DFT results

According to DFT-r2SCAN, B3Na2Si (space group R-3m) has a heat of formation of -0.09 eV atom⁻¹. According to DFT-r2SCAN, Bi2Ir (space group P2_1/c) has a mass per unit volume of 13.22 g/cm³, a cohesive energy of 3.88 eV atom⁻¹ and a DOS(E_F) of 0.354 per eV per atom. According to DFT-PBE, LaSiZn (space group P6_3/mmc) has a calculated E_gap of 0.00 eV. In the lab, RhGe (Pnma) shows a formation enthalpy of -110 kJ/mol (by direct synthesis calorimetry). At the DFT-r2SCAN level, B20 rhodium germanide (space group P2_13) shows a heat of formation of -0.49 eV atom⁻¹. According to DFT-r2SCAN, LiO3Ru (space group R3c) has a mass per unit volume of 5.39 g/cm³, a ΔE vs. competing phases of -13 meV/atom and a cohesive energy of 4.75 eV atom⁻¹. According to DFT-r2SCAN, Gd4LaN5 (space group R-3m) has a heat of formation of -1.71 eV atom⁻¹. At the DFT-r2SCAN level, BeNiSi (space group Pnma) (spin-paired calculation) shows an incompressibility of 181 GPa. According to r²SCAN+rVV10, YO(OH) (space group Pmn21) has a heat of formation of -2.87 eV atom⁻¹. According to r²SCAN+rVV10, BiLiYb (space group Pnma) has a net magnetic moment μ of 0.00 Bohr magnetons per atom. According to r²SCAN+U, Dy2MnO7Sb (space group Imma) has a mass per unit volume of 7.64 g/cm³ and a ΔE vs. competing phases of 9 meV/atom. According to DFT-r2SCAN, Al3I3La8Ni5 (space group P-6m2) has a net magnetic moment μ of 0.01 Bohr magnetons per atom. At the DFT-r2SCAN level, LiB4F13 (space group P1) shows an average volume per atom of 11.7 Å^3/atom. According to DFT-r2SCAN, Be4CrTi (space group P-3m1) has a mass per unit volume of 3.64 g/cm³, a ΔE vs. competing phases of 42 meV/atom, a cohesive energy of 4.11 eV atom⁻¹ and a DOS(E_F) of 0.35 per eV per atom. At the r²SCAN+rVV10 level, Cl7Fe2Mn (space group P1) shows a largest atom-resolved magnetic moment of 4.27 Bohr magnetons, a saturation magnetic polarisation J_s of 0.22 T, a Fermi-level spin polarization magnitude of 100 % and a min(E_non-FM) − E_FM of -90 meV per magnetic atom. When F12Fe3K4 (R-3m) is measured, the net moment is 0.285 μB/atom (at 10 K, by magnetisation and neutron diffraction, on a powder). According to r²SCAN+U, F12Fe3K4 (space group R-3m) (remark: the magnetic order is undecided) has a largest atom-resolved magnetic moment of 4.00 Bohr magnetons, a saturation magnetic polarisation J_s of 0.26 T and a min(E_non-FM) − E_FM of -47 meV per magnetic atom. According to r²SCAN+U, LiMnVO4 (space group Imma) has a net magnetic moment μ of 0.00 Bohr magnetons per atom. At the r²SCAN+U level, CoCr2O7 (space group C2) shows a calculated E_g (direct) of 1.99 eV. According to r²SCAN+U, FeLi2O4 (space group I-42d) has a mass per unit volume of 2.78 g/cm³ and a ΔE vs. competing phases of 222 meV/atom. At the DFT-r2SCAN level, IrO3Rb2 (space group P2_1/m) shows a mass per unit volume of 4.76 g/cm³, a ΔE vs. competing phases of 66 meV/atom and a cohesive energy of 4.08 eV atom⁻¹. At the DFT-r2SCAN level, BCoHO3 (space group P-1) shows an average volume per atom of 9.1 Å^3/atom. At the r²SCAN+rVV10 level, Ce3TaO4Cl6 (space group P63/m) shows an average volume per atom of 19.9 Å^3/atom. At the r²SCAN+rVV10 level, Cl8O5Re3 (space group C2) shows an incompressibility of 27 GPa. According to GW (G0W0 from r²SCAN), As2Cs2Pt (space group Cmcm) (start: r²SCAN) has a calculated E_gap of 2.08 eV. At the DFT-r2SCAN level, Ti6Hg2B (space group P-3m1) shows a calculated E_gap of 0.00 eV.